DFT results

compound & symmetry & system & experiment & theory & calculated band gap [eV] \\
\hline
γ-germanium monoselenide & - & - & GeSe (P63mc): optical gap = 0.5 eV (nanostructure, doped, 295 K, synchrotron FTIR absorbance) & HSE06 hybrid DFT & 0.17 \\
tetragonal ZrMo4N4 & I4/m, #87 & - & - & AM05 & 0.00 \\
WRu8 & I4/mmm & +1.5% shear strain between [001] and [110] & - & HSE06 hybrid DFT & 0.00 \\
rhombohedral Pb3Ge12Si & R3m, #160 & - & - & HSEsol & 0.00 \\
hexagonal ZrMgSe2 & P63/mmc, #194 & - & - & r2SCANh & 0.86 \\
cubic Al4ZrTa & F-43m, #216 & - & - & r2SCAN meta-GGA & 0.00 \\
monoclinic Pd2BaS4 & P21/m, #11 & -1.6% (001) biaxial strain & - & DFT (PBEsol) & 0.83 \\
rhombohedral AlBiBr6 & R-3, #148 & - & - & HSE06 hybrid DFT & 3.23 \\
orthorhombic Al3AuY4 & Pmm2, #25 & - & - & r2SCAN meta-GGA & 0.00 \\
monoclinic PtMo2VTe8 & P2/m, #10 & - & - & BEEF-vdW & 0.00 \\
stishovite (silicon dioxide) & P42/mnm, #136 & - & optical gap = 8.75 eV (single crystal, 290 K, optical absorption threshold) & PBE0 & 8.53 \\
orthorhombic Co3Mn2Si & Cmmm, #65 & +3% biaxial strain in (001), no Poisson relaxation & - & PBEsol+DMFT & 0.00 \\